* Sr2MgH6 (P-3): r2SCAN calculated band gap 3.31 eV
* CdGa4Te8 (P-42m): r2SCAN magnetization M 0.00 μB per atom
* LiSAF (P-31c): an estimate of Eu²⁺'s light (r2SCAN+U ΔSCF and a learned potential's force constants, scaled to measurement) predicted 5d → 4f emission energy Eem of Eu²⁺ 3.25 eV
* YScNi (P-62m): r2SCAN mean atomic volume 21.2 Å³ per atom
* SrLaAl4 (Pmma): r2SCAN mean atomic volume 24.6 Å³ per atom
* KTa(BO3)2 (R-3): HSE06 calculated band gap 5.16 eV
* Hg2CdCl6 (P-31m): r2SCAN+rVV10 magnetization M 0.00 μB per atom
* Pt/Ru(0001) at 150 °C with an interlayer of Ir and −2% strain on the slab: PBE centre of gravity of the d band -2.72 eV, lowest ΔE for place exchange with the second layer 0.54 eV, energy of adsorption of CO on the surface -1.16 eV, M-CO stretch of top-site CO 516 cm⁻¹
* TiSeBr (P21/m): r2SCAN+rVV10 site magnetic moment (max.) 0.72 μ_B, μ0M 0.00 T, absolute value of the spin polarization at EF 0.0 %, energy of the lowest non-ferromagnetic order relative to the ferromagnetic state -25 meV per magnetic atom
* Cs5Ca2Sn2Cl13 (001) surface (I4mm): r2SCAN+rVV10 surface energy γ 0.15 J m-2
* ThCoSi3 (I4mm): r2SCAN+rVV10 mass density 7.69 g/cm³, signed distance to the hull of all other phases (positive above) -23 meV per atom, cohesive energy per atom 5.83 eV atom⁻¹, D(EF) 0.31 per eV per atom
* defect chalcopyrite zinc aluminum selenide: HSE06 calculated Eg (direct) 3.30 eV [experiment: band gap = 3.52 eV (13 K, optical energy gap)]